Simulation summary

Compound & Space group & System & lab value & Method & Remark & Result \\
\hline
HfTiCN & P4/mmm & -1.6% [001] uniaxial strain & - & DFT-r2SCAN & - & volume 11.0 Å³ per atom \\
Pb$_2$TiBeSr & P4/nmm & ε$_{biax}$ = +1.5% in the (001) plane & - & DFT-PBEsol & doubtful & net moment 0.24 μB per atom \\
TiZrBa$_2$O$_6$ & P4/mmm & under biaxial strain of +1% in the (100) plane, other dimensions fixed & - & DFT-PBEsol & doubtful & mean electron mass 0.68 electron masses \\
cubic perovskite ZrBaO$_3$ & - & +1.5% [001] uniaxial strain & unstrained ZrBaO3 (cubic perovskite, Pm-3m): smallest direct gap = 4.86 eV (UV-visible transmittance) & GW (G0W0 from PBEsol) & - & calculated smallest direct gap 4.928 eV \\
Sc$_3$LiNa$_2$S$_6$ & P2/m & P = 10 GPa & - & DFT-PBE & - & volume 16.6 Å³ per atom \\
SnAuAg$_2$ & Pmm2 & - & - & DFT-PBEsol & - & density of states within about 0.2 eV of the Fermi level 0.276 states/eV per atom \\
AsBrMg2 & R3m & - & - & DFT (LDA) & - & lowest optical phonon at the zone centre (negative if imaginary) 42.40 cm⁻¹ \\
GaAl2Sb3 & P3m1 & - & - & DFT-PBEsol & - & volume 29.1 Å³ per atom \\
Zn$_2$MgO$_3$ & P6$_3$mc & +1.6% [1$\bar{1}$00] uniaxial strain & - & DFT-PBEsol & - & lattice constant a 3.290 Å; lattice constant c 15.42 Å; density 4.719 g/cm³; mean distance to the nearest neighbour 1.977 Å; shortest distance from Zn to its first shell of neighbours 1.979 Å; longest distance from Zn to its first shell of neighbours 1.989 Å \\
Pb$_3$CdTe$_4$ & Pm$\bar{3}$m & ε$_{biax}$ = +1.6% in the (001) plane & - & DFT-PBEsol & doubtful: the k-mesh, or the interpolation on it, may be too coarse & density of states within about 0.2 eV of the Fermi level 0.099 states/eV per atom \\
Ti$_2$SrBaO$_6$ & Pm & - & Ti2SrBaO6 (alloy, Pm-3m): smallest direct gap = 3.96 eV (film, optical transmittance) & HSEsol & - & calculated smallest direct gap 3.811 eV \\
Co$_3$TaLi$_4$O$_8$ & R$\bar{3}$m & - & - & MACE-MPA-0 (machine-learned potential) & without LO-TO splitting & top optical phonon 683 cm⁻¹ \\